DFT results

In3AlSb3As (space group Cm, No. 8) by r2SCAN => cell volume per atom 32 A^3/atom
CaLaRhPt (space group Amm2) by HISS => cell volume per atom 23 A^3/atom
LaZnAl2Ge (space group Fmm2) by PET-OMAD-S (machine-learned potential) => cell volume per atom 19 A^3/atom
Sc2CuGa3 (space group Pmm2, No. 25) by BEEF-vdW => cell volume per atom 18 A^3/atom
TaNbRh2Pt2Zn2 (space group C222) by SevenNet-l3i5 (machine-learned potential) => cell volume per atom 15 A^3/atom
BaZrSi2O7 (space group C2) by rigid-ion Morse (force field) => cell volume per atom 13 A^3/atom
Mn2CoGe (space group F-43m, No. 216) by CHGNet 0.3.0 (machine-learned potential) => cell volume per atom 12 A^3/atom
brownmillerite barium indate, biaxial ε∥ = -1%, (001) plane by MS-B86bl => cell volume per atom 17 A^3/atom; vs measured: unstrained Ba2In2O5 (Ima2): volume 16.97 Å³/atom (diffraction)
Ca2La4In2SO (space group I4/mmm, No. 139) by HISS => cell volume per atom 29 A^3/atom
IrSeF (space group R3m, No. 160) by vdW-DF3-opt1 => cell volume per atom 17 A^3/atom
Ba2Sr2Ca4Si3Ge (space group I4mm, No. 107) by HSE06 => cell volume per atom 33 A^3/atom
Na2MgZrSe4 (space group P2/m, No. 10), biaxial ε∥ = +1%, (010) plane by r2SCAN => cell volume per atom 23 A^3/atom
TaAlB (space group Cmcm, No. 63) by SG4 => cell volume per atom 12 A^3/atom
magnesium aluminate spinel (space group Fd-3m, No. 227), [110] axis strained uniaxially by +2% by r2SCAN => cell volume per atom 10 A^3/atom; vs measured: unstrained MgAl2O4 (Fd-3m): volume 9.42 Å³/atom (diffraction)
Ge6SSe3Te2 (space group Pmm2, No. 25) by r2SCAN => cell volume per atom 25 A^3/atom
ZnSc2In (space group Pmmm, No. 47) by MACE-MPA-0 (machine-learned potential) => cell volume per atom 21 A^3/atom